PET-OMat-S (machine-learned potential) predicts that VSi4C5 (space group P3m1) has a cell volume per atom of 10.7 Å³/atom. PBEsol gives Mo2GeSi3 (space group P4/mmm) an electrical resistivity at 300 K of 17.4 μΩ cm. r²SCAN predicts that RbO2Cl (space group Cmcm) (at the lattice parameters of CsO2Cl) has a lowest ω_opt(Γ) (< 0 if imaginary) of 12.25 cm-1, an ε_∞ (isotropic average) of 2.256 and an isotropically averaged refractive index n(λ → ∞) of 1.502. r²SCAN predicts that SnPb2SiO8 (space group P2/m) has an electron band mass of 0.16 m_e. LDA predicts that cubic perovskite potassium zinc fluoride (at 20 GPa) has a cell volume per atom of 10.8 Å³/atom. In the lab, KZnF3 (Pm-3m) at ambient pressure shows a volume of 13.29 Å³/atom (diffraction). PET-MAD-S 1.6 (machine-learned potential) gives SiO2 (space group Pna21) a lowest ω_opt(Γ) (< 0 if imaginary) of 99.33 cm-1. r²SCAN gives InGaB2N4 (space group I-42m) (+1.6% uniaxial strain along [001]) an E_strain of 2.561 meV per atom and a uniaxial stress (tension positive) of 5.818 GPa. PBEsol predicts that SrCa5S6 (space group C2/m) has an incompressibility of 60 GPa. optB86b-vdW predicts that Cd5S2SeTe2 (space group R3m) (remark: doubtful: it includes the strain energy of another functional's geometry) has a formation energy of -0.50 eV/atom. PBEsol gives Ca4As2BrI (space group R-3m) (+3% shear, axes [11-20] and [1-100]) a static dielectric constant of 13.5. TASK predicts that K2TlCl3 (space group Immm) (+1% biaxial strain in the (100) plane) has a computed E_g (direct) of 5.942 eV. SevenNet-0 (machine-learned potential) predicts that SrAl2PtPb (space group Fmm2) has a cell volume per atom of 23.9 Å³/atom. r²SCAN predicts that HgGa4P4Te (space group R3m) (ε_biax = -2.4% in the (0001) plane) has an a-axis lattice constant of 3.850 Å, a lattice parameter c of 51.00 Å, a crystallographic density D_x of 5.563 g/cm3, an avg. NN distance r_NN of 2.390 Å, a distance from gallium to the closest atom in its first coordination shell of 2.354 Å and a maximum first-shell bond length around gallium of 2.618 Å. LDA gives Au3NbSe2Te2 (space group Cmm2) an electron band mass of 0.29 m_e. PET-OMat-S (machine-learned potential) gives NbAsP (space group P4/nmm) an incompressibility of 146 GPa. HSE06 gives Ti3Fe2Zn (space group P4/mmm) a N(E) within ~0.2 eV of E_F of 0.172 states/eV per atom, a G_VRH of 115.6 GPa, a Young's modulus E in the Hill approximation of 284.5 GPa, a C11 of 347.3 GPa, a C12 of 80.66 GPa and a C13 of 116.9 GPa. r2SCAN+SOC gives Ba2CrSbO6 (space group Fm-3m) a net spin moment of 0.30 μ_B/atom. PBEsol+SOC gives Mn2CoGe (space group F-43m) (remark: doubtful) a N(E) within ~0.2 eV of E_F of 1.081 states/eV per atom, a maximum spin magnetic moment on a single atom of 3.145 Bohr magnetons and a magnitude of the largest atomic orbital magnetic moment of 0.055 Bohr magnetons. r2SCAN-L gives CrFeCoSi (space group F-43m) (remark: doubtful) a cell volume per atom of 11.1 Å³/atom. CHGNet 0.3.0 (machine-learned potential) gives CrTiSi3C5 (space group P3m1) (ε_biax = +1% in the (0001) plane) an E_strain of 1.375 meV per atom and a ⟨σ_∥⟩ (tension positive) of 2.062 GPa. PBEsol predicts that ZnPbBi2 (space group I-42d) has a formation energy of 0.19 eV/atom. r²SCAN gives BaPtCuZn (space group R3m) a product of resistivity and electron mean free path along the c direction of 39.79 10⁻¹⁶ Ω m². PET-OMat-S (machine-learned potential) predicts that ThCr2Si2-type SrCo2Si2 (space group I4/mmm) has a formation energy of -0.53 eV/atom. LC-ωPBE predicts that Al4P3Sb (space group Amm2) has a computed E_g (direct) of 5.381 eV.